At the HSE06 level, Ba2LaAcO4I2 (Amm2) shows a calculated energy band gap of 4.68 eV. At the r2SCAN level, VIrRhCo (Pmmm) shows a calculated energy band gap of 0.00 eV. At the LDA level, NiCo6Ge (P-6m2) shows a calculated energy band gap of 0.00 eV. According to optB88-vdW, C2H6Br5SeTa (Cmc2_1) has a calculated energy band gap of 2.00 eV. At the BEEF-vdW level, Ti2RuCoSb2 (R3m) shows a calculated energy band gap of 0.00 eV. At the PBEsol level, CdZnGeSe4 (I-4) (-4.5% biaxial strain in the (001) plane, other dimensions held) shows a calculated energy band gap of 0.87 eV. At the HSE06 level, Pb2Hg3Se2Te3 (C2/m) shows a calculated energy band gap of 0.00 eV. According to GW (G0W0 from PBE), C4H6O2 (P2_1/c) has a calculated energy band gap of 8.60 eV. According to HSE06, Cu2CrBr6 (R3) (lattice parameters set to Cu2CrCl6 values) has a calculated energy band gap of 0.00 eV. As measured, unstrained Au (Fm-3m) has a band gap of 0 eV (a metal, no gap). At the PBEsol level, Au (gold) (+1.5% isotropic strain within the (111) plane) shows a calculated energy band gap of 0.00 eV. According to PBEsol, La5YSb6 (C2/m) has a calculated energy band gap of 0.00 eV. According to AK13, CsAuS2O8 (P-1) has a calculated energy band gap of 2.32 eV. According to HSEsol, CaCuAsF (P4/nmm) has a calculated energy band gap of 0.00 eV. According to LDA (VWN), Cs2La2SSe3 (P3m1) has a calculated energy band gap of 2.07 eV. At the LDA level, MnIrO4 (P2/m) (-1% isotropic strain within the (100) plane) shows a calculated energy band gap of 0.00 eV. According to PBEsol+DMFT, Cu2HfZr2S8 (C2/m) has a calculated energy band gap of 0.00 eV. According to PBEsol, Sc2TiCu (P4/mmm) (uniaxial [001] strain of -0.5%) has a calculated energy band gap of 0.00 eV. According to AK13, atokite (Pd3Sn) has a calculated energy band gap of 0.00 eV. At the r2SCAN level, Ti2CoPt2CuAl2 (P-4m2) (shear strain of +1.5% between the [001] and [100] directions) (remark: not the ground state) shows a calculated energy band gap of 0.00 eV. At the HSE06 level, ludlockite PbFe4As10O22 (+0.5% isotropic strain within the (001) plane) (remark: not the ground state) shows a calculated energy band gap of 2.46 eV. According to PBE0@PBE, WMoSSe3 (Pm) (uniaxial [010] strain of +1.6%) has a calculated energy band gap of 1.98 eV. According to PBEsol, Au7In2Ga2 (C2/m) (-1% isotropic strain within the (001) plane) has a calculated energy band gap of 0.00 eV. According to PBEsol, PdCo6Sn4 (P3m1) has a calculated energy band gap of 0.00 eV. According to PBEsol, EuLiP (P6_3/mmc) has a calculated energy band gap of 0.00 eV. According to TM, WPd5Te (P4/mmm) has a calculated energy band gap of 0.00 eV. At the HSEsol level, Pt4NiCd (P4/mmm) shows a calculated energy band gap of 0.00 eV. At the HSE06 level, YTeF (P6_3/mmc) (uniaxial [11-20] strain of +1.2%) shows a calculated energy band gap of 1.15 eV. At the LDA level, Cs2K3AuO2Te (P-4m2) (lattice parameters set to K3Rb2AuO2Te values) shows a calculated energy band gap of 1.13 eV. At the HISS level, Fe2Te (Cmcm) (lattice parameters set to Ni2Te values) shows a calculated energy band gap of 0.00 eV. According to HSE03, SrYMg4Pt2 (Amm2) (uniaxial [100] strain of -1%) has a calculated energy band gap of 0.00 eV. At the TM level, α-TiAu shows a calculated energy band gap of 0.00 eV. At the r2SCAN level, PtMoO4 (Pnc2) shows a calculated energy band gap of 0.00 eV.